DFT results

HfO2 (hafnium dioxide), neutral Hf-site vacancy (VHf) in a sheet, supercell size: 36 atoms, chemical potential limit: Hf-rich; PET-OMat-S (machine-learned potential); formation energy 15.84 eV
PdNi2 (space group P-3m1); GGA-PBEsol (remark: without LO-TO splitting); ω_max(Γ) 273 cm⁻¹
PbGeSi14 (space group P-42m), neutral interstitial Li atom (Li_i), periodic cell with 32 atoms; GGA-PBEsol; largest displacement of a host atom 0.081 Å
orthorhombic lanthanum scandium oxide (0 0 1), film thickness 8.5 Å; GGA-PBEsol; γ_surf 1.23 J/m2
Au5CuSn6 (space group P-3m1), neutral Au vacancy (site 3 of 3), 36-atom cell; r²SCAN+rVV10 (remark: doubtful); density of states within about 0.4 eV of the Fermi energy 0.320 states/eV per atom
Ga2O3 (gallia) (space group R3m); GGA-PBEsol; highest Gamma-point phonon wavenumber of the calculated cell 743.9 cm⁻¹
bcc Fe (space group Im-3m), neutral Fe vacancy, 32-atom cell; GGA-PBE; average nearest-neighbor outward relaxation at the defect site -0.074 Å; largest displacement of a host atom 0.074 Å
PtNiSi2 (1 0 0) (space group Pmn21), film thickness 3.5 Å; GGA-PBE; WF 4.54 eV
InTe (indium(II) telluride), neutral Te-site vacancy (VTe) in a sheet, periodic cell with 36 atoms; GGA-PBEsol; vertical distance between the top and bottom atoms 5.942 Å; average nearest-neighbor outward relaxation at the defect site -0.400 Å; largest displacement of a host atom 0.477 Å
HfZrTi2O8 (space group I-4m2), neutral O-site vacancy (VO) (site 2 of 2), 36-atom supercell, referenced to the pure elements; GGA-PBE; formation energy 5.75 eV
MoAs2 (molybdenum diarsenide) (space group I4/mmm), (1 0 0) surface, film thickness 8.4 Å; LDA; WF 4.67 eV
rock-salt MgSe (space group Fm-3m), (001) surface, 13.6 Å film; LDA; CBM depth below vacuum 3.73 eV
Pd2In3 (space group P-3m1); GGA-PBE; cell parameter a 4.603 Å; c lattice constant 5.620 Å; calculated density 8.972 g/cc; average nearest-neighbor distance 2.782 Å; separation of the closest pair of atoms 2.781 Å; vs lab value: a = 4.537, c = 5.508 Å
WMoSi4 (space group P21/m), substitutional Bi on the Si site (BiSi) (next to 3 Mo, 5 Si and 2 W), 12.5% Bi-doped; rSCAN; density of states within about 0.4 eV of the Fermi energy 0.228 states/eV per atom
1T-HfS2 (space group P-3m1), sheet, 1 layer; optB88-vdW; E_form -1.71 eV per atom
fluorite calcium difluoride, neutral interstitial F (F_i), supercell size: 24 atoms, chemical potential limit: Ca-rich; PET-OMat-S+D3(BJ) (machine-learned potential); formation energy 6.73 eV
MnNi2Ge2 (space group Cmcm), (001) surface, 14.4 Å film; LDA (remark: doubtful); WF 4.91 eV
AuCuSn2 (space group P-3m1); GGA-PBE; softest optical mode frequency at q = 0 (negative if unstable) 77.16 cm⁻¹
Sn2Ge3 (1 0 0) (space group C2/m), 12.5-Å-thick slab passivated with hydrogen; GGA-PBE; CBM depth below vacuum 4.29 eV
ScAsSeTe2, 2D form; GGA-PBE (remark: doubtful); CBM depth below vacuum 5.14 eV
Au2WS4 (space group P-42m), 2D form, 3 ML; GGA-PBE; CBM depth below vacuum 4.15 eV
Cs2Rb (space group Fmmm), neutral Cs vacancy, 27-atom cell; revPBE+D3(BJ); density of states within about 0.4 eV of the Fermi energy 1.070 states/eV per atom
CuPt-ordered Ga2PAs (11-20), film thickness 3.9 Å; PBEsol+D3; CBM depth below vacuum 3.78 eV
NbP (niobium monophosphide) (space group I41md), (1 1 0) surface, film thickness 3.5 Å; GGA-PBEsol; average nearest-neighbor distance 2.442 Å; film thickness measured between the outermost atomic centers 2.768 Å; separation of the closest pair of atoms 2.423 Å